DFT results

| formula | space group | system | theory | remark | result | experimental value |
|---|---|---|---|---|---|---|
| MgB2F8 | No. 164 | - | PBE+D3(BJ) | - | wavenumber of the lowest-lying optical phonon at the Brillouin zone centre (negative if imaginary) 27.02 cm^-1; ε∞ (isotropic average) 1.799; mean long-wavelength refractive index 1.341; refractive index difference ne − no 0.000 | - |
| A15 V3Co | - | - | revPBE | doubtful: it includes the strain energy of another functional's geometry | ΔHf -0.2 eV atom⁻¹ | - |
| MnRu6Al | No. 123 | - | revPBE | - | density of states N(E) averaged over approximately EF ± 0.2 eV 1.167 states/eV per atom; spin polarization P close to the Fermi level 6.91 %; largest on-site spin moment 2.027 μB | - |
| CsRbSiBrI5 | No. 44 | +2.4% equibiaxial strain in (001) | DFT-r2SCAN | - | E_strain 1.802 meV per atom; ⟨σ∥⟩ (tension positive) 0.287 GPa | - |
| Hf2ZrNbO8 | No. 115 | - | DFT-r2SCAN | doubtful: it includes the strain energy of another functional's geometry | ΔHf -3.5 eV atom⁻¹ | - |
| NbV4Si3 | No. 140 | +3.6% biaxial strain in (001), no Poisson relaxation | PET-OMAD-S (machine-learned potential) | - | E_strain 47.03 meV per atom; ⟨σ∥⟩ (tension positive) 14.33 GPa | - |
| Pb2HfNbO6 | No. 123 | - | MACE-MPA-0 (machine-learned potential) | - | average volume per atom 14 Å³/atom | - |
| L12 Pt3Sn | - | - | DFT-r2SCAN | without LO-TO splitting | highest optical phonon frequency at Γ 172 cm^-1 | - |
| B2 NiMn | Pm-3m | at 5 GPa | PET-OMat-S (machine-learned potential) | - | average volume per atom 12 Å³/atom | NiMn (Pm-3m) at ambient pressure: volume = 13.23 Å³/atom (diffraction) |
| NaAgNb2O6 | No. 146 | - | WC | doubtful | hole conductivity effective mass (directional harmonic mean) 2.130 m_e | - |
| ZrCuHg2 | No. 216 | +1% equibiaxial strain in (001) | DFT-PBEsol | - | density of states N(E) averaged over approximately EF ± 0.2 eV 0.404 states/eV per atom; average Fermi velocity 5.774 10⁵ m/s; E_strain 0.461 meV per atom | - |
| InGa3Sb4 | No. 215 | - | DFT-PBE | - | calculated energy band gap 0.0 eV | Ga0.75In0.25Sb (alloy, F-43m): band gap = 0.5 eV (polycrystal, 300 K, electrical and optical) |
| cubic perovskite CaSnO3 | No. 221 | - | WC | - | average volume per atom 13 Å³/atom | volume = 12.28 Å³/atom (diffraction) |
| WMoTe4 | - | sheet, in-plane strain: +0.8%, biaxial | SevenNet-l3i5 (machine-learned potential) | - | E_strain 1.432 meV per atom; mean in-plane stress (σxx + σyy)/2 (negative in compression) 0.767 N/m | - |
| Pb2CdSn3Te6 | No. 123 | under uniaxial strain of +0.5% in the [110] direction | DFT-PBE | - | average volume per atom 34 Å³/atom | - |
| Cd3STe2 | No. 139 | - | DFT-PBE | - | density of states N(E) averaged over approximately EF ± 0.2 eV 0.236 states/eV per atom | - |
| α-LiAlO2 | R-3m | +1.2% biaxial strain in the (0001) plane | HSE06@PBE | - | calculated lowest direct band-gap energy E_dir 8.103 eV | - |
| W4S3O5 | - | sheet | DFT-r2SCAN | doubtful | ionization potential 5.4 eV | - |
| LiVSSe | No. 8 | - | DFT-PBEsol | - | lattice parameter along the a axis 5.931 angstrom; length of lattice vector b 3.404 angstrom; length of lattice vector c 6.282 angstrom; crystallographic density Dx 4.423 g cm⁻³; average nearest-neighbour interatomic distance 2.454 angstrom; angle between the a and c axes of the conventional cell 90.12 ° | - |
| Ti2AgCu3Al2 | No. 6 | - | DFT-PBE | - | lattice parameter along the a axis 5.194 angstrom; length of lattice vector b 4.245 angstrom; length of lattice vector c 5.500 angstrom; crystallographic density Dx 6.258 g cm⁻³; average nearest-neighbour interatomic distance 2.555 angstrom; angle between the a and c axes of the conventional cell 101.3 ° | - |
| tetragonal AgGaS2 | - | - | DFT-PBEsol | - | average volume per atom 21 Å³/atom | volume = 21.30 Å³/atom (diffraction) |
| Ga6P4SbAs | No. 6 | - | revPBE | - | conduction-band effective mass 0.09 m_e | - |
| CoAgZn2 | No. 123 | -0.5% equibiaxial strain in (001) | PW91 | - | average Fermi velocity 4.593 10⁵ m/s | - |
| quartz-type GeO2 | - | - | HSE06@PBE | - | calculated energy band gap 5.3 eV | band gap = 6.6 eV (hexagonal, quartz type) |
| LiNbO3 | No. 12 | - | PET-OMat-S+D3(BJ) (machine-learned potential) | without LO-TO splitting | highest optical phonon frequency at Γ 737 cm^-1 | LiNbO3 (R-3): highest zone-centre phonon = 738 cm⁻¹ (powder, Raman scattering) |
| Ti2CS | No. 194 | at 4 GPa | PET-OMAD-S (machine-learned potential) | - | average volume per atom 12 Å³/atom | Ti2CS (P63/mmc) at ambient pressure: volume = 12.49 Å³/atom (diffraction) |
| CuSn3O4 | - | sheet, in-plane uniaxial ε = +6%, ⊥ shortest lattice translation | HSE03 | - | largest on-site spin moment 0.679 μB | - |
| PtCuGa6 | No. 187 | - | DFT-PBEsol | doubtful | density of states N(E) averaged over approximately EF ± 0.2 eV 0.408 states/eV per atom | - |
| Nb3MoO8 | Cmmm | -1% biaxial strain in the (100) plane | DFT-PBEsol | - | density of states N(E) averaged over approximately EF ± 0.4 eV 0.456 states/eV per atom; spin polarization P close to the Fermi level 0.69 %; largest on-site spin moment 0.683 μB | - |
| In2GeSiO7 | No. 8 | - | MACE-MPA-0 (machine-learned potential) | - | wavenumber of the lowest-lying optical phonon at the Brillouin zone centre (negative if imaginary) 96.09 cm^-1 | - |
| LaYAl2O6 | No. 164 | - | DFT-PBE | - | lattice parameter along the a axis 3.608 angstrom; length of lattice vector c 11.41 angstrom; crystallographic density Dx 4.876 g cm⁻³; average nearest-neighbour interatomic distance 1.959 angstrom | - |
| Ba2NbTiO6 | No. 123 | - | DFT-r2SCAN | - | calculated energy band gap 0.0 eV | - |